{"formula": "NaZnSb", "sg": "No. 129", "xc": "hybrid DFT (HSE06)", "net magnetic moment μ [μB/atom]": 0.00}
{"formula": "CrSCl", "sg": "No. 162", "xc": "r2SCAN+rVV10", "ΔHf [eV atom⁻¹]": -1.23}
{"formula": "SnWO3", "sg": "No. 2", "xc": "r2SCAN+rVV10", "density [g/cm3]": 7.59, "energy of cohesion [eV atom⁻¹]": 5.88}
{"formula": "K3CoF6", "sg": "I4/m", "xc": "r2SCAN+U", "density [g/cm3]": 2.98, "ΔE vs. competing phases [meV per atom]": 6, "observed": "K3CoF6 (cubic, Fm-3m): density = 3.11 g/cm³"}
{"formula": "orthorhombic BaCO3", "sg": "No. 62", "xc": "r2SCAN+rVV10", "density [g/cm3]": 4.40, "ΔE vs. competing phases [meV per atom]": -390, "energy of cohesion [eV atom⁻¹]": 6.19, "observed": "density = 4.3 g/cm³ (witherite)"}
{"formula": "Na2CdSe2", "sg": "No. 115", "xc": "r2SCAN+rVV10", "ΔHf [eV atom⁻¹]": -0.93}
{"formula": "Hf6NiSb2", "sg": "No. 189", "xc": "DFT (r2SCAN)", "atomic volume [A^3/atom]": 20.5}
{"formula": "NaLa2MnS5", "sg": "No. 140", "xc": "DFT (r2SCAN)", "max. atomic moment [μB]": 3.55, "μ0M [T]": 0.21, "abs((N_↑ − N_↓)/(N_↑ + N_↓)) at EF [%]": 100, "energy of the lowest non-ferromagnetic order relative to the ferromagnetic state [meV per magnetic atom]": 7}
{"formula": "(H3O)Cl3", "sg": "No. 8", "xc": "r2SCAN+D4", "net magnetic moment μ [μB/atom]": 0.00}
{"formula": "MnNiCuIn", "sg": "No. 216", "xc": "DFT (r2SCAN)", "bulk elastic modulus [GPa]": 127}
{"formula": "Sr2MnNbO6", "sg": "No. 87", "xc": "r2SCAN+U", "ΔHf [eV atom⁻¹]": -3.02}
{"formula": "Ba2Sr2Nb2O9", "sg": "No. 147", "xc": "r2SCANh", "atomic volume [A^3/atom]": 16.1}
{"formula": "SrZnOS", "sg": "No. 186", "xc": "r2SCAN+rVV10", "atomic volume [A^3/atom]": 18.9}
{"formula": "FeTe", "sg": "P42/mmc", "xc": "DFT (r2SCAN)", "calculated band gap [eV]": 0.00}
{"formula": "CoO(OH)·H2O", "sg": "No. 8", "xc": "r2SCAN+rVV10", "atomic volume [A^3/atom]": 7.0}
{"formula": "SrGeN2", "sg": "P21/c", "xc": "DFT (r2SCAN)", "density [g/cm3]": 5.14, "energy of cohesion [eV atom⁻¹]": 4.52}
{"formula": "LaCrOSe2", "sg": "No. 12", "xc": "DFT (r2SCAN)", "remark": "the magnetic order is undecided", "max. atomic moment [μB]": 2.95, "μ0M [T]": 0.00, "abs((N_↑ − N_↓)/(N_↑ + N_↓)) at EF [%]": 0.0, "energy of the lowest non-ferromagnetic order relative to the ferromagnetic state [meV per magnetic atom]": -4}
{"formula": "HfNb2Si", "sg": "No. 82", "xc": "DFT (r2SCAN)", "atomic volume [A^3/atom]": 17.9}
{"formula": "MoTcN10Cl4", "sg": "Cm", "xc": "r2SCAN+rVV10", "density [g/cm3]": 2.78, "ΔE vs. competing phases [meV per atom]": 39, "energy of cohesion [eV atom⁻¹]": 4.52, "DOS at EF [per eV per atom]": 0.13}
{"formula": "Ca4LaSb4", "sg": "P6322", "xc": "r2SCAN+rVV10", "net magnetic moment μ [μB/atom]": 0.00}
{"formula": "Cs3ScCl6", "sg": "Fm-3m", "xc": "r2SCAN+rVV10", "ΔHf [eV atom⁻¹]": -2.43}
{"formula": "CoFe3O6", "sg": "No. 146", "xc": "hybrid DFT (HSE06)", "calculated band gap [eV]": 2.87}
{"formula": "zinc-blende MnSe", "sg": "F-43m", "xc": "hybrid DFT (HSE06)", "calculated Eg^dir [eV]": 3.26, "observed": "MnSe (F-43m): band gap = 3.4 eV (film)"}
{"formula": "PdICl", "sg": "No. 14", "xc": "r2SCAN+rVV10", "density [g/cm3]": 5.50, "energy of cohesion [eV atom⁻¹]": 2.85}